Computed values

We ran vdW-DF on intermetallic Ti2W2IrCu3 (I4mm) and found that its near-Fermi-level density of states (DOS, window half-width ≈ 0.2 eV) is 0.792 states/eV per atom.
In experiments on HgTe (zinc blende, F-43m), the highest zone-centre phonon is 116 cm⁻¹ (film, 1.5 K, resonant Raman scattering). We ran SevenNet-l3i5 (machine-learned potential) on wurtzite HgTe (P6_3mc) ((11-20) plane strained biaxially by +1.2%) (remark: without LO-TO splitting) and found that its ω_max(Γ) is 125 cm-1.
Measurements on unstrained Te (hexagonal, P3121) find a band gap of 0.33 eV. We ran PBEsol+D4 on trigonal Te (-4.5% uniaxial deformation along [1-100], cell otherwise fixed) and found that its computed E_g is 0.00 eV.
We ran PBEsol on wurtzite BeO (P63mc) (-1.5% uniaxial strain along [0001]) and found that its strain energy is 2.298 meV/atom and its longitudinal stress in uniaxial tension (+) or compression (−) is -6.762 GPa.
When gold tin antimonide (AuSn8Sb) (C222) is calculated with SevenNet-l3i5 (machine-learned potential), the atomic volume is 28.2 Å^3/atom.
We ran PBEsol on sodium niobium oxide (NaNbO3) (Amm2) (remark: doubtful) and found that its directional harmonic mean hole mass ⟨1/m_h*⟩⁻¹ is 1.611 m₀.
When VGeSi (F222) (+1.6% biaxial strain in the (010) plane) is calculated with PBE, the near-Fermi-level density of states (DOS, window half-width ≈ 0.2 eV) is 0.685 states/eV per atom, the strain energy is 8.136 meV/atom and the mean in-plane stress σ_∥ (positive = tensile) is 5.595 GPa.
We ran LDA on a sheet of InSb3Se2Te4 (remark: doubtful: it includes the strain energy of another functional's geometry) and found that its formation energy is -0.15 eV atom⁻¹.
We ran rev-vdW-DF2 on AlBN2 (Pmmn) (6 GPa) and found that its a is 2.756 Å, its length of lattice vector b is 4.965 Å, its c-axis lattice parameter is 5.061 Å, its D_calc is 3.156 g/cm3, its average nearest-neighbour interatomic distance is 1.559 Å and its smallest first-neighbour distance of boron is 1.463 Å.
When tin silicide (SnSi11) (P3m1) is calculated with SevenNet-l3i5 (machine-learned potential), the incompressibility is 78 GPa.
We ran PET-MAD-S 1.6 (machine-learned potential) on SnPbSeTe (P4/mmm) (-1% axial strain in the [110] direction) and found that its atomic volume is 31.1 Å^3/atom.
We ran PBE on Zr2MnCoSe2 (R3m) (-3% biaxial strain in the (0001) plane) (remark: doubtful) and found that its near-Fermi-level density of states (DOS, window half-width ≈ 0.2 eV) is 0.044 states/eV per atom.